First-principles data

| compound | symmetry | case | method | remark | result | expt. |
|---|---|---|---|---|---|---|
| α-tin selenide | Pnma, orthorhombic | - | r²SCAN+rVV10 | - | crystal density 6.04 g/cm^3; formation energy ΔE$_{cp}$ relative to the most competing phases -92 meV per atom; cohesive energy (E$_{coh}$) 3.56 eV atom⁻¹ | density 6.179 g/cm³ (273 K), cohesive energy 619 kJ/mol (heats of formation) |
| AsFe$_{2}$NNa | Cmcm, orthorhombic | double counting: fixed, kelvin: 600 | PBEsol+DMFT at 600 K with a fixed double counting | - | magnetic-ion contribution to the states at the poorer edge of the DMFT gap (0 if there is no gap or a wide band sets it) 0.0 % | - |
| C49 HfSi2 | Cmcm | - | r2SCAN meta-GGA | - | average volume per atom 16.2 Å^3/atom | volume 16.23 Å³/atom (diffraction) |
| Fe$_{2}$O$_{5}$P | I4$_{1}$md, tetragonal | - | HSE06 hybrid DFT | - | calculated band gap E$_{g}$ 1.19 eV | - |
| Ta4PdSi | P4/mcc | no spin | r2SCAN meta-GGA | - | calculated band gap E$_{g}$ 0.00 eV | - |
| BaFe2O4 | I-4 | - | DFT (PBE) | - | average volume per atom 17.4 Å^3/atom | BaFe2O4 (Cmc21): volume 15.47 Å³/atom (diffraction) |
| Cl$_{6}$LiMnW | P312, trigonal | - | r2SCAN meta-GGA | the magnetic order is undecided | maximum on-site magnetic moment 4.42 Bohr magnetons; magnetisation μ$_{0M}$ 0.00 T; min(E$_{non}$-FM) − E$_{FM}$ -28 meV per magnetic atom | - |
| beta-chromium phosphate | - | - | r²SCAN+U | - | current spin polarization along the optimal direction 0.0 %; largest altermagnetic band splitting 0.00 eV; mean altermagnetic spin-splitting energy ⟨ΔE⟩ 0.000 eV; energy by which the lowest altermagnetic ordering is favored over its best non-AM competitor -0.2 meV per magnetic atom | - |
| NaRbTe | P4/nmm, tetragonal | - | DFT (PBE) | - | heat of formation -1.01 eV atom⁻¹ | - |
| Hf$_{2}$InPd$_{2}$Sb | I-42d, tetragonal | - | DFT (PBE) | - | magnetic moment 0.00 μB/atom | - |
| CdMoO₃(SeO₃) | #4 | - | an optimally tuned hybrid with spin-orbit coupling | - | calculated band gap E$_{g}$ 5.28 eV | - |
| Sc2AlTe2Br5 | C2/m | - | r²SCAN+D4 | - | crystal density 4.00 g/cm^3; formation energy ΔE$_{cp}$ relative to the most competing phases 83 meV per atom | - |
| MgZrRu2 | Fm-3m | - | r2SCAN meta-GGA | - | heat of formation -0.32 eV atom⁻¹ | - |
| Br$_{5}$IrS | C2, monoclinic | - | r²SCAN+rVV10 | - | average volume per atom 31.2 Å^3/atom | - |
| ClCsSrTe | P4/mmm, tetragonal | - | r²SCAN+rVV10 | - | average volume per atom 38.9 Å^3/atom | - |
| Lu$_{2}$O$_{5}$RbSc | R3m, rhombohedral | - | G0W0 from r²SCAN, before the exciton | - | calculated E$_{g}$ (G0W0, no excitonic correction) 5.73 eV | - |
| ScSiTi | P4/nmm, tetragonal | - | r2SCAN meta-GGA | - | calculated band gap E$_{g}$ 0.00 eV | - |
| NiF2 | P-31m | - | r²SCAN+rVV10 | - | average volume per atom 10.6 Å^3/atom | NiF2 (P42/mnm): volume 11.11 Å³/atom (diffraction) |
| CoFeGeLi | F-43m, cubic | - | DFT (PBE) | - | magnetic moment 0.98 μB/atom | - |
| CoNiZr$_{4}$ | I422, tetragonal | - | r2SCAN meta-GGA | - | magnetic moment 0.00 μB/atom | - |
| HfTaCo4 | P4/mmm | - | r2SCAN meta-GGA | - | average volume per atom 13.8 Å^3/atom | - |
| CaMn$_{2}$NSb | Cmcm, orthorhombic | - | r2SCAN meta-GGA | - | crystal density 5.17 g/cm^3; cohesive energy (E$_{coh}$) 3.86 eV atom⁻¹ | - |
| La2Ni5C3 | P4/mbm | - | DFT (PBE) | - | magnetic moment 0.00 μB/atom | - |
| ClCuHgS | Pmma, orthorhombic | - | HSE06 hybrid DFT | - | calculated lowest direct bandgap 2.16 eV | - |